- trigonal Ba<sub>3</sub>ZrRu<sub>2</sub>O<sub>9</sub> (space group P-3m1): MACE-MPA-0 (machine-learned potential) volume per atom 14 Å³ per atom [experiment: Ba3ZrRu2O9 (P63/mmc): volume 13.76 Å³/atom (diffraction)]
- hexagonal NaFeN (space group P6<sub>3</sub>mc): GGA-PBE volume per atom 13 Å³ per atom